Computed values

* CdHgZn2S4 in Cm: MACE-MPA-0+D3(BJ) (machine-learned potential) (remark: without LO-TO splitting) highest phonon wavenumber at q = 0 (without LO–TO splitting) 311 1/cm
* Nb2Au in P4/nmm: r2SCAN phonon-limited in-plane resistivity ρab at 300 K 28.96 μΩ-cm, c-axis ρe-ph at 300 K 28.33 μΩ-cm, electron-phonon coupling constant λ 0.604, electron mean free path λ (300 K) 5.378 nm
* CsRbCa2Sb2 in P4mm: r2SCAN (remark: doubtful) average electron effective mass 0.65 m_0
* GeSi5 in P3m1, -2.25% biaxial strain in the (0001) plane: r2SCAN a-axis length 3.784 Å, c-axis length 9.564 Å, volumetric mass density 2.983 g cm⁻³, ⟨dNN⟩ 2.335 Å, distance from silicon to the closest atom in its first coordination shell 2.328 Å, longest Si–neighbour distance in the first coordination sphere 2.396 Å
* Cs2LiTlCl6 in Fm-3m, +1.5% biaxial strain in the (001) plane, other dimensions held: AM05 calculated E_gap 1.59 eV
* Ge3Se4O2 in P1, +1.2% biaxial strain in the (010) plane: r2SCAN ΔE vs. the undeformed cell 1.402 meV per atom, mean in-plane normal stress in the tension-positive convention 0.795 GPa
* ZnSc4P4S in R3m: optB86b-vdW calculated E_gap 1.32 eV
* Y3Ir2CuAl3 in P-62m: PBEsol average volume per atom 18.5 Å3/atom
* MgAg2Te2 in P-3m1: HSE06 E_f -0.48 eV per atom
* AlB2-type niobium diboride in P6/mmm: TM N(E) within ~0.4 eV of EF 0.341 states/eV per atom
* NbO in Pm-3m: PET-MAD-S 1.6 (machine-learned potential) average volume per atom 12.6 Å3/atom; vs observed: volume 12.44 Å³/atom (diffraction)
* ScV2B6 in P6/mmm: PET-OMat-S (machine-learned potential) min. optical phonon freq. at Γ (imag. as negative) 275.8 1/cm